Computed values

Within r2SCAN+rVV10, Pb2InSbO6 [R3] is found to have a density of 9.12 g/cm³, an E_hull (compound itself excluded from the hull) of 45 meV/atom and a cohesive energy of the solid of 4.46 eV/atom.
Within r2SCAN+U, AlCrVO4 [Imma] is found to have a formation enthalpy of -2.68 eV/atom.
Li5Ga2 [R-3m] (compare: mixture) was studied in DFT-LDA, where its band gap calculated within the local density approximation equals 0.00 eV.
Tl₃NbTe₄ [I4̄3m] was studied in HSE06 hybrid DFT, where its calculated E_g (direct) equals 2.01 eV.
Within r2SCAN+U, Ca₄NiO₅ [R3̄m] is found to have a formation enthalpy of -2.83 eV/atom.
Within r2SCAN meta-GGA, Ca₄La₃Au₃ [P6₃mc] is found to have a density of 6.16 g/cm³, a cohesive energy of the solid of 3.58 eV/atom and a density of states at the Fermi level of 0.85 per eV per atom.
Within derived from r2SCAN and from AFQMC on cohesion (with the RPA's size correction), boron nitride [F4̄3m] is found to have a cohesive energy density (CED) by auxiliary-field QMC of 1.154 eV/Å³.
Within PBE+U, chromium arsenate [I4₁md] is found to have a density of 5.29 g/cm³.
Within r2SCAN+U, CsFeTiO₄ [P6₃] is found to have a mean atomic volume of 19.2 Å3/atom.
CoPdP₆ [C2/m] was studied in r2SCAN meta-GGA, where its bulk elastic modulus equals 137 GPa.
NbTc [Pm-3m] was studied in r2SCAN meta-GGA, where its mean atomic volume equals 16.0 Å3/atom.
Within r2SCAN meta-GGA, Mn₂Ge [P6̄2m] is found to have a formation enthalpy of -0.18 eV/atom.
RaNiI6 [R-3] (no spin) was studied in r2SCAN+rVV10, where its mean atomic volume equals 36.1 Å3/atom.
Within DFT (PBE), B2 SmRh is found to have a shear elastic modulus of 27.9 GPa and a Young's modulus of 77 GPa.
ditellurium bromide [Cmmm] was studied in rev-vdW-DF2, where its mean atomic volume equals 41.1 Å3/atom. In the lab, Te2Br (Pnma) shows a volume of 31.98 Å³/atom (diffraction).
Cs₂NaTlF₆ [Fm3̄m] was studied in r2SCAN meta-GGA, where its density equals 5.55 g/cm³, its E_hull (compound itself excluded from the hull) equals -37 meV/atom and its cohesive energy of the solid equals 3.67 eV/atom.